Computed values

## Ag2PbBr4 in C2/m
HSE06 results
theoretical minimum direct energy gap: 3.649 eV
directional harmonic mean hole mass ⟨1/mh*⟩⁻¹: 1.663 m_0

## orthorhombic Cs₃AuGe₄ (cesium gold germanide) in Pmmn, (100) face, 17.8 Å slab
r²SCAN results
theoretical minimum direct energy gap: 0.625 eV

## KNaZnSe2 in C2/c, (001) surface, 10.8 Å film
HSE06 results
theoretical minimum direct energy gap: 2.845 eV

## rhombohedral ordered Cd₀.₂₅Zn₀.₇₅S in R3m
HSE06 results
theoretical minimum direct energy gap: 2.680 eV
measured: Cd0.25Zn0.75S (alloy, P63mc): band gap 3.2 eV (film, optical absorption)